Q: What does GAM give for AgAlSeS (I2₁2₁2₁)?
A: The volume is 24.5 Å³ per atom.

Task: estimate the MACE-MPA-0 (machine-learned potential) result for the (010) surface of WIrRh (P21/m) (4.3 Å film) (remark: doubtful).
Answer: surface energy 2.41 J/m²

Q: What does PET-OMAD-S (machine-learned potential) give for the Ti₄CSb₂ (001) surface (I4/mmm) (7.0 Å thick)?
A: The surface energy is 0.53 J/m².

Q: What does r²SCAN+rVV10 give for the (110) surface of Ti5TaCo4 (P4/mmm) (8.3 Å film) (remark: doubtful)?
A: The calculated band gap is 0.00 eV.

Q: What does optB88-vdW give for Co₂Ni₄Al₉ (R3)?
A: The density of states within about 0.4 eV of the Fermi level is 0.438 states/eV per atom.

Task: estimate the GGA-PBEsol result for Y6Pd3In22Sn2 (P2) (far pair).
Answer: density of states within about 0.4 eV of the Fermi level 0.401 states/eV per atom and interaction energy of the pair (negative for attraction) 0.257 eV

Q: What does GGA-PBEsol give for the Te_Sb defect (next to 4 Al) in In₂Al₃As₃Sb₂ (Imm2) (site fraction 1/10) (remark: doubtful)?
A: The substitution energy is 0.05 eV.

Q: What does MS1 give for the K₂SCl₄Br₂ (101) surface (I4/m) (17.0 Å thick) (remark: doubtful: it includes the strain energy of another functional's geometry)?
A: The surface energy is 0.07 J/m².

Task: estimate the MACE-MPA-0 (machine-learned potential) result for Ni₄InSb (Cmcm) (remark: without LO-TO splitting).
Answer: top optical phonon 236 cm⁻¹

Task: estimate the GGA-PBEsol result for the Mg_Pt defect in MnP-type PtSi (site fraction 1/16).
Answer: density of states within about 0.4 eV of the Fermi level 0.262 states/eV per atom

Task: estimate the r2SCAN meta-GGA result for the ScAg₄ (110) surface (I4/m) (9.2 Å thick).
Answer: surface energy 1.31 J/m²

Task: estimate the r²SCAN+SOC result for the Heᵢ⁰ defect in TiPt₆Ga (P4/mmm) (32 atoms per supercell, pure elements as reference) (remark: doubtful: it includes the strain energy of another functional's geometry).
Answer: defect formation energy 4.04 eV

Task: estimate the r2SCAN meta-GGA result for a thin (110)-oriented layer of TiRu₂Ni₃Al₄ (thickness ≈ 8 Å, Si substituted for the outermost Al).
Answer: density of states within about 0.2 eV of the Fermi level 0.613 states/eV per atom

Task: estimate the WC result for the La₂Ni₂In (100) surface (P4/mbm) (7.5 Å thick).
Answer: calculated band gap 0.00 eV
Experimentally, bulk La2Ni2In (tetragonal Mo2FeB2 type, P4/mbm) has a band gap of 0 eV (metallic, no gap).

Q: What does BLYP give for the NbCuSn (010) surface (Pnma) (7.8 Å thick) (remark: doubtful: it includes the strain energy of another functional's geometry)?
A: The surface energy is 1.14 J/m².

Q: What does r²SCAN+SOC give for the TaNb₂Mo₅ (100) surface (I4/mmm) (11.2 Å thick)?
A: The density of states within about 0.2 eV of the Fermi level is 0.707 states/eV per atom.

Q: What does r2SCAN meta-GGA give for the (010) surface of Ca2AgGaN (P21/m) (5.4 Å film)?
A: The surface energy is 1.02 J/m².

Task: estimate the r2SCAN meta-GGA result for the V_U⁰ defect in U₂O₂Te (I4/mmm) (25 atoms/cell).
Answer: net spin moment of the cell 24 μB and largest spin moment on one atom 2.504 μB

Q: What does HSE06 hybrid DFT give for the PbTiO₃ (010) surface (C2/m) (3.8 Å thick)?
A: The ionization potential is 6.29 eV.
As measured, PbTiO3 (P4mm) has an ionisation energy of 6.9 eV (valence band maximum relative to vacuum).

Q: What does SOGGA give for the Al_Si defect (next to 4 Si) in GeSi₂ (Pmna) (site fraction 1/16) (remark: doubtful)?
A: The calculated gap between filled and empty levels is 0.000 eV.

Q: What does GW (G0W0 from r²SCAN) give for CsK2Br3 (P-3m1)?
A: The calculated widest gap near the Fermi level is 6.961 eV and the calculated gap between filled and empty levels is 6.961 eV.

Q: What does HSE06 hybrid DFT give for the RuSeTe (001) surface (P2₁3) (6.2 Å thick)?
A: The surface energy is 0.96 J/m².

Task: estimate the r2SCAN meta-GGA result for the (11-20) surface of BaIrPdO6 (P312) (10.5 Å film).
Answer: net moment 0.03 μB per atom

Task: estimate the SevenNet-l3i5 (machine-learned potential) result for MoCoGe (Pnma).
Answer: volume 13.5 Å³ per atom